Task: estimate the HSE06 result for the (100) surface of Ba2Fe2OSe2F2 (I4/mmm) (4.1 Å film).
Answer: calculated E_gap 1.9 eV

Task: estimate the SevenNet-l3i5 (machine-learned potential) result for Au substituting for Cu in La2Cu2Ga (C2/m) (1 in 14).
Answer: substitution energy E_sub -1.0 eV

Q: What does SOGGA give for a (001) slab of TiIn (~10 Å thick ({10-10} of the parent hexagonal lattice), outermost In replaced by Cd)?
A: The workfunction is 4.2 eV.

Q: What does LDA give for tetragonal Ti5Sb3(101) (I4/mcm, tetragonal) (4.8 Å thin film) (remark: doubtful: it includes the strain energy of another functional's geometry)?
A: The γ_surf is 1.2 J m-2.

Q: What does r2SCAN give for substitutional cadmium on the zinc site (CdZn) in rhombohedral Mg5ZnO6 (R32, rhombohedral) (1 of 4 replaced)?
A: The cell length a is 6.057 Å, the length of lattice vector c is 12.71 Å, the average distance from the impurity site to the 5 nearest atoms is 2.201 Å and the volume change per atom is 1.581 %.

Task: estimate the r2SCAN result for substitutional indium on the ruthenium site (InRu) in rhombohedral Ba2LaRuO6 (R-3, rhombohedral) (1 of 4 replaced) (remark: not the ground state; doubtful).
Answer: calculated largest energy gap near the Fermi level 0.686 eV

Task: estimate the HSE12s result for trigonal LaZrSbO6(11-20) (P312, trigonal) (5.4 Å thin film).
Answer: electron affinity 3.3 eV

Task: estimate the optB86b-vdW result for substitutional magnesium on the indium site (MgIn) in hexagonal Ni3InSn2 (P6/mmm, hexagonal) (1 of 6 replaced) (remark: doubtful: it includes the strain energy of another functional's geometry).
Answer: substitution energy E_sub -0.1 eV

Task: estimate the PBEsol result for a neutral hafnium monovacancy (VHf) (3-fold site) in monoclinic Hf4SiC2 (P2_1/m, monoclinic) (periodic cell with 28 atoms).
Answer: near-Fermi-level density of states (DOS, window half-width ≈ 0.4 eV) 0.449 states/eV per atom

Q: What does r²SCAN+SOC give for a neutral niobium monovacancy (VNb) (site 3 of 5) in monoclinic HfNb11 (C2/m, monoclinic) (Nb-rich limit, 36-atom supercell) (remark: doubtful: it includes the strain energy of another functional's geometry)?
A: The ΔE_f is 2.7 eV.

Task: estimate the r2SCAN result for a neutral molybdenum monovacancy (VMo) (next to 4 Ta and 4 W) in trigonal Ta3W2Mo4 (P-3m1, trigonal) (36-atom cell, chemical potentials of the pure elements).
Answer: ΔE_f 3.8 eV

Task: estimate the PBEsol result for a neutral selenium monovacancy (VSe) (site 3 of 4) in a sheet of Nb3WSe8 (periodic cell with 36 atoms).
Answer: near-Fermi-level density of states (DOS, window half-width ≈ 0.4 eV) 0.469 states/eV per atom

Task: estimate the B3LYP result for monoclinic In3Ga5P4As4 (Cm, monoclinic) (remark: doubtful: it includes the strain energy of another functional's geometry).
Answer: excess enthalpy over a mechanical mixture of Pmc21 In2PAs and Pmc21 Ga2PAs 26.02 meV/atom

Q: What does r²SCAN0 give for cubic Ni2SnO4 (Fd-3m, cubic)?
A: The maximum spin magnetic moment on a single atom is 1.754 μB.

Q: What does PBEsol give for monoclinic CoPdB2 (P2_1/c, monoclinic)?
A: The near-Fermi-level density of states (DOS, window half-width ≈ 0.4 eV) is 0.467 states/eV per atom.

Task: estimate the MVS result for rhombohedral PtAgF6 (R-3, rhombohedral).
Answer: near-Fermi-level density of states (DOS, window half-width ≈ 0.4 eV) 0.697 states/eV per atom

Task: estimate the PET-MAD-S 1.6 (machine-learned potential) result for Ag substituting for Cu (site 1 of 2) in Cu2InAlO4 (Pmma) (1 in 8).
Answer: substitution energy E_sub 0.5 eV

Q: What does PBEsol+SOC give for cubic Hf3VN4 (Pm-3m, cubic) (remark: not the ground state; doubtful: the run may have ended in a false, metastable or unconverged electronic or spin state)?
A: The maximum spin magnetic moment on a single atom is 0.004 μB.

Q: What does MACE-MPA-0 (machine-learned potential) give for tetragonal MnCoCdSi (P4mm, tetragonal)?
A: The VRH shear modulus G is 61.06 GPa, the isotropic Young's modulus in the Voigt–Reuss–Hill (VRH) scheme is 154.8 GPa, the elastic stiffness coefficient c11 is 180.4 GPa, the elastic stiffness coefficient c12 is 66.28 GPa, the elastic stiffness coefficient c13 is 81.38 GPa and the elastic stiffness coefficient c33 is 180.0 GPa.

Task: estimate the HSE06 result for orthorhombic Mg5ZnGa6(001) (Immm, orthorhombic) (19.0 Å thin film).
Answer: workfunction 3.9 eV

Task: estimate the MACE-MPA-0 (machine-learned potential) result for monoclinic Al3GaBP5 (Cm, monoclinic).
Answer: mean atomic volume 19 Å³ per atom

Task: estimate the HSEsol result for PbBrI (Pnma).
Answer: calculated E_gap 3.3 eV

Q: What does HSE06 give for orthorhombic MgSnN2 (Pna2_1, orthorhombic)?
A: The calculated largest energy gap near the Fermi level is 2.279 eV and the calculated energy of the lowest unoccupied state relative to the highest occupied state is 2.279 eV.
As measured, MgSnN2 (alloy, Fm-3m) has a band gap of 2.3 eV.

Q: What does r2SCAN give for substitutional fluorine on the oxygen site (FO) in rhombohedral LiFeC2O6 (R-3, rhombohedral) (1 of 24 replaced) (remark: not the ground state)?
A: The M_tot per cell is 19 μB and the maximum spin magnetic moment on a single atom is 4.099 μB.

Q: What does r²SCAN+D3(BJ) give for substitutional gallium on the tin site (GaSn) (site 4 of 4) in triclinic Sn4GeS4Se6 (P1, triclinic) (1 of 8 replaced)?
A: The cell length a is 3.668 Å, the b-axis lattice constant is 8.908 Å, the length of lattice vector c is 11.49 Å, the average distance from the impurity site to the 6 nearest atoms is 2.580 Å and the volume change per atom is -1.744 %.

Q: What does HSE06+D3 give for a sheet of InGa5Se5S (Cm) (2 layers) (remark: doubtful)?
A: The electron affinity is 3.6 eV.

Q: What does HSE06 give for a neutral calcium self-interstitial (Ca(i)) in orthorhombic CaMn2NAs (Cmcm, orthorhombic) (30-atom cell, chemical potentials of the pure elements) (remark: doubtful: it includes the strain energy of another functional's geometry)?
A: The ΔE_f is 5.7 eV.

Task: estimate the HSE12 result for substitutional germanium on the tin site (GeSn) (site 3 of 3) in monoclinic Mg6Sn5Bi (C2/m, monoclinic) (1 of 10 replaced).
Answer: near-Fermi-level density of states (DOS, window half-width ≈ 0.4 eV) 0.341 states/eV per atom

Task: estimate the BEEF-vdW result for a (10-11) slab of AlP3 (roughly 10 angstroms thick).
Answer: electron affinity 4.2 eV

Task: estimate the optB88-vdW result for the (100) surface of SrLaSi3 (Cmcm) (9.0 Å film).
Answer: workfunction 2.7 eV

Q: What does r²SCAN+D3(BJ) give for a 2D sheet of orthorhombic ZrSnSe4 (Cmc2_1, orthorhombic) (2 monolayers)?
A: The electron effective mass is 0.56 m₀.

Q: What does MACE-MPA-0 (machine-learned potential) give for monoclinic Ge5S2SeTe2 (Cm, monoclinic)?
A: The formation energy per atom is -0.2 eV per atom.